First-principles data

the hafnium tungsten molybdenum nitride HfW3Mo2N6 (C2/m) (under 2 GPa) was studied in SevenNet-l3i5 (machine-learned potential), where its volume equals 10 Å³ per atom.
cubic TiC (-2% uniaxial strain parallel to [001]) was studied in MEAM (force field), where its volume equals 11 Å³ per atom. In experiments on unstrained TiC (Fm-3m), the volume is 10.13 Å³/atom (diffraction).
Within PET-MAD-S 1.6 (machine-learned potential), intermetallic Mo2Pt3Pd (Pmm2) is found to have a volume of 15 Å³ per atom.
Within DFT-LDA, the sodium lanthanum bismuth iodide NaLaBiI (P4/mmm) is found to have a volume of 33 Å³ per atom.
Cr2OSI2 (Pmm2) (at 2 GPa) was studied in DFT-LDA, where its volume equals 21 Å³ per atom.
Within GGA-PBEsol, CdZnSi2O6 (R3) (+4.5% biaxial strain in the (0001) plane) is found to have a volume of 10 Å³ per atom.
Pb2HfNbO6 (P4/mmm) (at 5 GPa) was studied in r2SCAN meta-GGA, where its volume equals 13 Å³ per atom.
Ga2LuAlO6 (R3) (+1% uniaxial strain along [0001]) was studied in SevenNet-l3i5 (machine-learned potential), where its volume equals 10 Å³ per atom.
Within AM05, HfZrO4 (P-4m2) (-0.5% uniaxial strain along [001]) is found to have a volume of 11 Å³ per atom.
YSc2GaN4 (C2/m) was studied in PET-MAD-S 1.6 (machine-learned potential), where its volume equals 12 Å³ per atom.
Within PET-MAD-S 1.6 (machine-learned potential), the barium strontium titanium oxide Ba2SrTi3O9 (P4mm) ((001) in-plane biaxial strain of -0.8%) is found to have a volume of 13 Å³ per atom.
GaBSb2 (P-4m2) was studied in r2SCAN meta-GGA, where its volume equals 23 Å³ per atom.
rhombohedral Sb (under 3 GPa) was studied in GGA-PBEsol, where its volume equals 28 Å³ per atom. As measured, Sb (R-3m) at ambient pressure has a volume of 30.20 Å³/atom (diffraction).
Within PET-OMAD-S (machine-learned potential), cubic Rb2SiF6 (+0.5% uniaxial strain parallel to [001]) is found to have a volume of 17 Å³ per atom.
Within GGA-PBEsol, B2 ScRu (Pm-3m) (+1% biaxial strain in the (111) plane) is found to have a volume of 16 Å³ per atom. In experiments on unstrained ScRu (Pm-3m), the volume is 16.43 Å³/atom (diffraction).
InN (P-6m2) was studied in GFN1-xTB (tight binding), where its volume equals 15 Å³ per atom. As measured, InN (P63mc) has a volume of 15.39 Å³/atom (diffraction).
Within PBE+D3(BJ), In2AlGaS6 (R3) is found to have a volume of 20 Å³ per atom.
Within GGA-PBE, Al4P3N (P-43m) is found to have a volume of 18 Å³ per atom.
Within MACE-MPA-0 (machine-learned potential), SiGe (R3m) is found to have a volume of 22 Å³ per atom.
Within DFT-LDA, the silver titanium selenide AgTi3Se6 (P-3m1) is found to have a volume of 20 Å³ per atom.
Within PW91, Ru6Ir (P-3m1) (at 6 GPa) is found to have a volume of 14 Å³ per atom.
Cs2RuCl6 (Fm-3m) (+1.5% uniaxial strain along [001]) was studied in GGA-PBEsol, where its volume equals 29 Å³ per atom.
Within r2SCAN meta-GGA, hexagonal NiSb ((0001) in-plane biaxial strain of +2%) is found to have a volume of 18 Å³ per atom. When unstrained NiSb (P63/mmc) is measured, the volume is 17.22 Å³/atom (diffraction).
rock-salt ScSb (Fm-3m) was studied in PW91, where its volume equals 25 Å³ per atom. When ScSb (Fm-3m) is measured, the volume is 24.87 Å³/atom (diffraction).